Calculated properties

PBEsol+D3 gives Au3CuAg4As4 (space group I-42m, tetragonal) (remark: doubtful: it includes the strain energy of another functional's geometry) a formation energy from the elements of 0.1 eV per atom.
rVV10 predicts that LaHBrI (space group P6_3mc, hexagonal) (remark: without LO-TO splitting) has a highest phonon wavenumber at q = 0 (without LO–TO splitting) of 930 cm^-1.
r2SCAN gives MgB2GeN4 (space group I-42m) (-2.4% uniaxial strain along [100]) a strain energy of 3.909 meV/atom and a uniaxial stress σ (positive in tension) of -6.012 GPa.
PBEsol predicts that Hf2ZrRuN4 (space group P4mm) has an average DOS within approximately ±0.2 eV of the Fermi level of 0.388 states/eV per atom.
DD-r²SCANH gives GeO2 (space group I4_1/amd, tetragonal) a calculated E_gap of 5.9 eV. When GeO2 (rutile, P42/mnm) is measured, the band gap is 4.68 eV.
r²SCAN0 predicts that SnAu2BaS4 (space group I222, orthorhombic) has a calculated lowest direct bandgap of 3.016 eV.
HSE06 predicts that AuNi2Pt3 (space group P4/mmm, tetragonal) (P = 10 GPa) (remark: doubtful) has a lowest q = 0 optical phonon frequency ν_opt (minus sign if imaginary) of -302.3 cm^-1.
PBEsol predicts that Sc3Ga2N5 (space group R3m, rhombohedral) has a static k value of 13.
SevenNet-l3i5 (machine-learned potential) gives SrRuPb2O6 (space group R-3) a polycrystalline shear modulus in the Voigt-Reuss-Hill approximation of 30.43 GPa, an aggregate Young's modulus Y (VRH) of 81.26 GPa, an elastic tensor component C11 of 130.9 GPa, an elastic tensor component C12 of 79.45 GPa, an elastic tensor component C13 of 51.40 GPa and an elastic tensor component C33 of 120.3 GPa.
SCAN+rVV10 gives B4AlN2As3 (space group R3m, rhombohedral) (remark: doubtful: it includes the strain energy of another functional's geometry) a formation energy from the elements of -0.3 eV per atom.
HSE06 predicts that MoYN3 (space group Cmcm, orthorhombic) has a calculated lowest direct bandgap of 1.886 eV.
PET-OMAD-S (machine-learned potential) predicts that CdO (space group R3m, rhombohedral) has a lowest q = 0 optical phonon frequency ν_opt (minus sign if imaginary) of 39.99 cm^-1, an average lattice thermal conductivity at 300 K of 8.818 W/m-K, a lattice thermal conductivity κ_⊥ (normal to c) at 300 K of 9.142 W/m-K, a c-axis component of the lattice thermal conductivity tensor at 300 K of 8.172 W/m-K and an isotropic average of the lattice thermal conductivity tensor at 300 K in the absence of isotopic disorder of 9.085 W/m-K.
WC gives LiTi (space group P4/nmm, tetragonal) a calculated E_gap of 0.0 eV.
SG4 predicts that CuPt6Mg (space group Fm-3m, cubic) has a calculated E_gap of 0.0 eV.
r2SCAN predicts that Ta2NbNi (space group P4/mmm) has a lowest q = 0 optical phonon frequency ν_opt (minus sign if imaginary) of 92.07 cm^-1.
HSE06 predicts that Al2S2Se (space group I4_1md, tetragonal) has an elastic tensor component C33 of 54.20 GPa, an elastic tensor component C44 of 22.73 GPa, a Voigt-Reuss-Hill Poisson ratio ν_VRH of 0.221, an aggregate compressional wave velocity V_P of 4.742 km/s, a polycrystalline transverse sound velocity of 2.838 km/s and a θ_D^el of 321.2 K.
mBEEF gives SnIn2S (space group I-42d, tetragonal) a volume of 31 Å3/atom.
PBEsol predicts that TiSiO4 (space group Cmmm, orthorhombic) (+3% [010]/[001] shear strain) has a strain energy of 3.150 meV/atom and a shear stress of 3.679 GPa.
r2SCAN gives Cr8Ta3Hf (space group P-4m2, tetragonal) (remark: without LO-TO splitting) a highest phonon wavenumber at q = 0 (without LO–TO splitting) of 406 cm^-1.
PET-MAD-S 1.6 (machine-learned potential) predicts that AlCdCuSe3 (space group Cm, monoclinic) has a volume of 24 Å3/atom.
LDA gives orthorhombic RuB2 a calculated E_gap of 0.0 eV. Measurements on it find a band gap of 0 eV (a metal, no gap).
CHGNet 0.3.0+D3(BJ) (machine-learned potential) gives zinc blende CdTe (space group F-43m, cubic) a volume of 35 Å3/atom. Measurements on it find a volume of 34.01 Å³/atom (diffraction).
DD-RSH-CAM predicts that scheelite-type ZrGeO4 (biaxially strained by -0.8% in the (100) plane) has a calculated E_gap of 7.3 eV.
PBEsol gives Hf4CN3 (space group I4/mmm, tetragonal) an average DOS within approximately ±0.2 eV of the Fermi level of 0.261 states/eV per atom, a polycrystalline shear modulus in the Voigt-Reuss-Hill approximation of 183.9 GPa, an aggregate Young's modulus Y (VRH) of 451.1 GPa, an elastic tensor component C11 of 614.5 GPa, an elastic tensor component C12 of 110.7 GPa and an elastic tensor component C13 of 107.8 GPa.